Computed values

We ran GGA-PBEsol on In3GaPSb3 [Amm2] and found that its volume is 30.7 Å³/atom. When NaLiIn$_2$Te$_4$ [I422, #97] is calculated with GGA-PBEsol, the volume is 29.1 Å³/atom. We ran PET-MAD-S 1.6+D3(BJ) (machine-learned potential) on TiSn2S6 [C2/m] and found that its volume is 21.8 Å³/atom. We ran PET-OMat-S (machine-learned potential) on CdHgSTe [R3m, #160] and found that its volume is 31.6 Å³/atom. We ran GGA-PBE on AlInP2 [P-4m2] and found that its volume is 23.4 Å³/atom. We ran PBE+D3(BJ) on TlGaSSe [P3m1, #156] and found that its volume is 25.6 Å³/atom. We ran GGA-PBEsol on RbTlCl$_3$ [Fm$\bar{3}$m, #225] and found that its volume is 33.2 Å³/atom. We ran MACE-MPA-0 (machine-learned potential) on LiSbTiSnO$_6$ [R3, #146] and found that its volume is 12.3 Å³/atom. When α-SnO is calculated with rev-vdW-DF2, the volume is 17.9 Å³/atom. In the lab, SnO (P4/nmm) shows a volume of 17.48 Å³/atom (diffraction). We ran GGA-PBE on Ga$_2$O$_3$ [R$\bar{3}$, #148] and found that its volume is 10.6 Å³/atom. When Ga2O3 (C2/m) is measured, the volume is 10.44 Å³/atom (273 K, diffraction). We ran PET-OMat-S (machine-learned potential) on InAl3N4 [P3m1] and found that its volume is 11.9 Å³/atom. We ran EAM (force field) on Fe [Fm$\bar{3}$m, #225] and found that its volume is 12.2 Å³/atom. Experimentally, it has a volume of 11.58 Å³/atom (diffraction). When Li$_2$AuF$_5$ [Cmcm, #63] is calculated with PET-MAD-S 1.6 (machine-learned potential), the volume is 14.0 Å³/atom. We ran GGA-PBE on In2AlGaP3As [Pmm2] and found that its volume is 24.2 Å³/atom. We ran optB88-vdW on Ta$_3$Nb$_2$C$_5$ [Immm, #71] and found that its volume is 11.2 Å³/atom. When InAsCrO$_6$ [P312, #149] is calculated with MACE-MPA-0 (machine-learned potential), the volume is 11.0 Å³/atom. When trigonal LiNbO$_3$ is calculated with SevenNet-l3i5 (machine-learned potential), the volume is 11.1 Å³/atom. Measurements on it find a volume of 10.62 Å³/atom (293 K, diffraction). When InGaNAs [P3m1, #156] is calculated with PET-MAD-S 1.6 (machine-learned potential), the volume is 19.0 Å³/atom. We ran GGA-PBEsol on Hf2ZrTiO8 [C222] and found that its volume is 13.4 Å³/atom. When Hf2ZrSnO8 [Pm] is calculated with GGA-PBE, the volume is 11.6 Å³/atom. When MnP-type PdGe [Pnma] is calculated with PET-OMAD-S (machine-learned potential), the volume is 15.8 Å³/atom. In experiments on it, the volume is 15.75 Å³/atom (diffraction). When YSc$_2$N$_3$ [Immm, #71] is calculated with MACE-MPA-0+D3(BJ) (machine-learned potential), the volume is 12.4 Å³/atom. We ran PET-OMat-S (machine-learned potential) on FeCu$_3$Co$_4$Mn$_4$Ni$_4$ [I4mm, #107] and found that its volume is 11.6 Å³/atom. We ran GGA-PBEsol on Li$_2$H$_2$SeO$_5$ [P2$_1$, #4] and found that its volume is 11.2 Å³/atom. When Li2H2SeO5 (P21) is measured, the volume is 11.30 Å³/atom (293 K, diffraction).